First-principles data

hafnium silicon selenide (HfSiSe) [P4/nmm] / GGA-PBEsol / volume: 17.5 Å³ per atom; vs observed: volume = 18.27 Å³/atom (diffraction)
Y2CoAgBi2 [R3m], (11-20) surface, 9.3 Å film / GGA-PBEsol / electron affinity: 3.58 eV